Within PET-MAD-S 1.6 (machine-learned potential), strontium thioaluminate (I422, no. 97) is found to have a C44 of 26.50 GPa, a Poisson's ratio (Voigt–Reuss–Hill average) of 0.237, a speed of sound (longitudinal, polycrystalline) of 5.256 km/s, a polycrystalline shear wave velocity of 3.084 km/s and a Debye temperature derived from elastic moduli of 354.8 K.
Within DFT-LDA, InSbSe2 (R-3m, no. 166) is found to have a C44 of 42.39 GPa, a Poisson's ratio (Voigt–Reuss–Hill average) of 0.284, a speed of sound (longitudinal, polycrystalline) of 3.559 km/s, a polycrystalline shear wave velocity of 1.956 km/s and a Debye temperature derived from elastic moduli of 218.4 K.
Nb3Ru4In (R-3m) was studied in MACE-MPA-0 (machine-learned potential), where its C44 equals 45.30 GPa, its Poisson's ratio (Voigt–Reuss–Hill average) equals 0.379, its speed of sound (longitudinal, polycrystalline) equals 5.095 km/s, its polycrystalline shear wave velocity equals 2.251 km/s and its Debye temperature derived from elastic moduli equals 299.0 K.
PtTa4Ti5 (P4/mmm, no. 123) was studied in MACE-MPA-0 (machine-learned potential), where its C44 equals 42.82 GPa, its Poisson's ratio (Voigt–Reuss–Hill average) equals 0.411, its speed of sound (longitudinal, polycrystalline) equals 3.951 km/s, its polycrystalline shear wave velocity equals 1.532 km/s and its Debye temperature derived from elastic moduli equals 200.8 K.
TiPtIn (P63/mmc) was studied in PET-MAD-S 1.6 (machine-learned potential), where its C44 equals 22.22 GPa, its Poisson's ratio (Voigt–Reuss–Hill average) equals 0.390, its speed of sound (longitudinal, polycrystalline) equals 4.086 km/s, its polycrystalline shear wave velocity equals 1.735 km/s and its Debye temperature derived from elastic moduli equals 225.8 K.
In5AgCu3 (I-4m2, no. 119) was studied in PET-OMat-S (machine-learned potential), where its C44 equals 16.93 GPa, its Poisson's ratio (Voigt–Reuss–Hill average) equals 0.353, its speed of sound (longitudinal, polycrystalline) equals 3.292 km/s, its polycrystalline shear wave velocity equals 1.569 km/s and its Debye temperature derived from elastic moduli equals 190.6 K.
RhRuTi4 (P4/mmm, no. 123) was studied in SevenNet-0 (machine-learned potential), where its C44 equals 37.90 GPa, its Poisson's ratio (Voigt–Reuss–Hill average) equals 0.400, its speed of sound (longitudinal, polycrystalline) equals 5.695 km/s, its polycrystalline shear wave velocity equals 2.324 km/s and its Debye temperature derived from elastic moduli equals 313.9 K.
Within MACE-MPA-0 (machine-learned potential), Hf2FeCo (P4/mmm) is found to have a C44 of 64.99 GPa, a Poisson's ratio (Voigt–Reuss–Hill average) of 0.289, a speed of sound (longitudinal, polycrystalline) of 4.305 km/s, a polycrystalline shear wave velocity of 2.345 km/s and a Debye temperature derived from elastic moduli of 312.8 K.
RuNi2Pt12 (I4/m, no. 87) was studied in SevenNet-0 (machine-learned potential), where its C44 equals 84.99 GPa, its Poisson's ratio (Voigt–Reuss–Hill average) equals 0.400, its speed of sound (longitudinal, polycrystalline) equals 3.860 km/s, its polycrystalline shear wave velocity equals 1.577 km/s and its Debye temperature derived from elastic moduli equals 215.6 K.
Within CHGNet 0.3.0 (machine-learned potential), AlNiTlF6 (P312, no. 149) is found to have a C44 of 9.35 GPa, a Poisson's ratio (Voigt–Reuss–Hill average) of 0.328, a speed of sound (longitudinal, polycrystalline) of 3.450 km/s, a polycrystalline shear wave velocity of 1.744 km/s and a Debye temperature derived from elastic moduli of 231.2 K.
Within r2SCAN meta-GGA, In4NPAs2 (P-4m2, no. 115) is found to have a C44 of 40.19 GPa, a Poisson's ratio (Voigt–Reuss–Hill average) of 0.308, an empirically estimated Vickers hardness of 4.829 GPa, a speed of sound (longitudinal, polycrystalline) of 4.520 km/s, a polycrystalline shear wave velocity of 2.380 km/s and a Debye temperature derived from elastic moduli of 274.5 K.
Within r2SCAN meta-GGA, MnFe2Al3 (P4/mmm) (remark: doubtful: it relaxed to a cell whose proportions differ from the given one's by over 8%) is found to have a C44 of 43.65 GPa, a largest local spin magnetic moment μ_spin of 3.362 μB and a m_L (most magnetic element) of 0.022 μB.
Nb2HfBaO8 (P-3m1, no. 164) was studied in CHGNet 0.3.0 (machine-learned potential), where its C44 equals 5.22 GPa, its Poisson's ratio (Voigt–Reuss–Hill average) equals 0.403, its speed of sound (longitudinal, polycrystalline) equals 3.447 km/s, its polycrystalline shear wave velocity equals 1.388 km/s and its Debye temperature derived from elastic moduli equals 176.1 K.
Cu4Ag5 (I4/mmm, no. 139) was studied in PET-OMat-S (machine-learned potential), where its C44 equals 46.87 GPa, its Poisson's ratio (Voigt–Reuss–Hill average) equals 0.383, its speed of sound (longitudinal, polycrystalline) equals 3.766 km/s, its polycrystalline shear wave velocity equals 1.641 km/s and its Debye temperature derived from elastic moduli equals 222.9 K.
Within PET-OMat-S (machine-learned potential), Cu3PdMg2 (R-3m, no. 166) is found to have a C44 of 33.65 GPa, a Poisson's ratio (Voigt–Reuss–Hill average) of 0.326, a speed of sound (longitudinal, polycrystalline) of 4.870 km/s, a polycrystalline shear wave velocity of 2.476 km/s and a Debye temperature derived from elastic moduli of 334.4 K.
Cs2AgAuSe2 (P-6m2) was studied in DFT (PBEsol), where its C44 equals 13.63 GPa, its Poisson's ratio (Voigt–Reuss–Hill average) equals 0.299, its speed of sound (longitudinal, polycrystalline) equals 2.922 km/s, its polycrystalline shear wave velocity equals 1.565 km/s and its Debye temperature derived from elastic moduli equals 165.6 K.
Zn2AgHf (Fm-3m, no. 225) was studied in DFT (PBEsol), where its C44 equals 64.08 GPa, its Poisson's ratio (Voigt–Reuss–Hill average) equals 0.349, its speed of sound (longitudinal, polycrystalline) equals 4.054 km/s, its polycrystalline shear wave velocity equals 1.952 km/s and its Debye temperature derived from elastic moduli equals 259.4 K.
Within DFT (PBEsol), SbGaF6 (R-3, no. 148) is found to have a C44 of 36.41 GPa, a Poisson's ratio (Voigt–Reuss–Hill average) of 0.052, a speed of sound (longitudinal, polycrystalline) of 3.167 km/s, a polycrystalline shear wave velocity of 2.177 km/s and a Debye temperature derived from elastic moduli of 288.3 K.
CsCl-type cobalt monoaluminide was studied in r2SCAN meta-GGA, where its C44 equals 163.0 GPa, its Poisson's ratio (Voigt–Reuss–Hill average) equals 0.228, its speed of sound (longitudinal, polycrystalline) equals 7.696 km/s, its polycrystalline shear wave velocity equals 4.571 km/s and its Debye temperature derived from elastic moduli equals 672.4 K. In the lab, CoAl (Pm-3m) shows a Debye temperature of 630 K (calorimetric, adiabatic low-temperature calorimetry).
Cd3Mg2S5 (I-4m2, no. 119) (with the lattice vectors of Mg2Cd3Se5) was studied in CHGNet 0.3.0 (machine-learned potential), where its C44 equals 15.85 GPa, its Poisson's ratio (Voigt–Reuss–Hill average) equals 0.316, its speed of sound (longitudinal, polycrystalline) equals 3.905 km/s, its polycrystalline shear wave velocity equals 2.025 km/s and its Debye temperature derived from elastic moduli equals 219.6 K.
PdK2 (P6/mmm, no. 191) was studied in HSE06 hybrid DFT, where its C44 equals 1.83 GPa.
Sc2Fe6N (P4/mmm, no. 123) was studied in PET-OMat-S (machine-learned potential), where its C44 equals 56.07 GPa, its Poisson's ratio (Voigt–Reuss–Hill average) equals 0.314, its speed of sound (longitudinal, polycrystalline) equals 5.437 km/s, its polycrystalline shear wave velocity equals 2.830 km/s and its Debye temperature derived from elastic moduli equals 409.7 K.
Ga4C2SSe (I-4) was studied in PET-OMat-S+D3(BJ) (machine-learned potential), where its C44 equals 89.06 GPa, its Poisson's ratio (Voigt–Reuss–Hill average) equals 0.239, its speed of sound (longitudinal, polycrystalline) equals 5.977 km/s, its polycrystalline shear wave velocity equals 3.502 km/s and its Debye temperature derived from elastic moduli equals 455.2 K.
ZnY3N (P4/mmm, no. 123) was studied in SevenNet-0 (machine-learned potential), where its C44 equals 20.27 GPa, its Poisson's ratio (Voigt–Reuss–Hill average) equals 0.345, its speed of sound (longitudinal, polycrystalline) equals 4.116 km/s, its polycrystalline shear wave velocity equals 2.002 km/s and its Debye temperature derived from elastic moduli equals 240.7 K.
Within rigid-ion Morse (force field), SrCaO2 (P-3m1) is found to have a C44 of 43.54 GPa, a Poisson's ratio (Voigt–Reuss–Hill average) of 0.282, a speed of sound (longitudinal, polycrystalline) of 5.935 km/s, a polycrystalline shear wave velocity of 3.269 km/s and a Debye temperature derived from elastic moduli of 436.6 K.
Within SevenNet-l3i5 (machine-learned potential), B5SbAs4 (R3m, no. 160) is found to have a C44 of 54.19 GPa, a Poisson's ratio (Voigt–Reuss–Hill average) of 0.276, an empirically estimated Vickers hardness of 9.126 GPa, a speed of sound (longitudinal, polycrystalline) of 6.032 km/s, a polycrystalline shear wave velocity of 3.355 km/s and a Debye temperature derived from elastic moduli of 454.0 K.
TlRhVLi (F-43m, no. 216) was studied in DFT (PBEsol), where its C44 equals 49.50 GPa, its Poisson's ratio (Voigt–Reuss–Hill average) equals 0.379, its speed of sound (longitudinal, polycrystalline) equals 4.329 km/s, its polycrystalline shear wave velocity equals 1.914 km/s and its Debye temperature derived from elastic moduli equals 261.2 K.
LuTlSe2 (R-3m) was studied in PET-OMat-S (machine-learned potential), where its C44 equals 24.24 GPa, its Poisson's ratio (Voigt–Reuss–Hill average) equals 0.258, its speed of sound (longitudinal, polycrystalline) equals 3.045 km/s, its polycrystalline shear wave velocity equals 1.738 km/s and its Debye temperature derived from elastic moduli equals 188.3 K.
Ni2CoMo3Si3 (P3m1, no. 156) was studied in MACE-MPA-0 (machine-learned potential), where its C44 equals 32.39 GPa, its Poisson's ratio (Voigt–Reuss–Hill average) equals 0.416, its speed of sound (longitudinal, polycrystalline) equals 5.572 km/s, its polycrystalline shear wave velocity equals 2.109 km/s and its Debye temperature derived from elastic moduli equals 292.8 K.
Within SevenNet-l3i5 (machine-learned potential), Ca4K2RbCsAs4 (I4mm, no. 107) is found to have a C44 of 6.21 GPa, a Poisson's ratio (Voigt–Reuss–Hill average) of 0.289, a speed of sound (longitudinal, polycrystalline) of 3.157 km/s, a polycrystalline shear wave velocity of 1.718 km/s and a Debye temperature derived from elastic moduli of 173.8 K.
Within MACE-MPA-0 (machine-learned potential), TbNaTe2 (R-3m, no. 166) is found to have a C44 of 14.74 GPa, a Poisson's ratio (Voigt–Reuss–Hill average) of 0.229, a speed of sound (longitudinal, polycrystalline) of 3.017 km/s, a polycrystalline shear wave velocity of 1.789 km/s and a Debye temperature derived from elastic moduli of 184.7 K.
trirutile VTa2O6 was studied in DFT (PBEsol) (remark: not the ground state), where its C44 equals 86.74 GPa, its largest local spin magnetic moment μ_spin equals 1.940 μB, its Poisson's ratio (Voigt–Reuss–Hill average) equals 0.309, its speed of sound (longitudinal, polycrystalline) equals 6.305 km/s, its polycrystalline shear wave velocity equals 3.317 km/s and its Debye temperature derived from elastic moduli equals 491.9 K.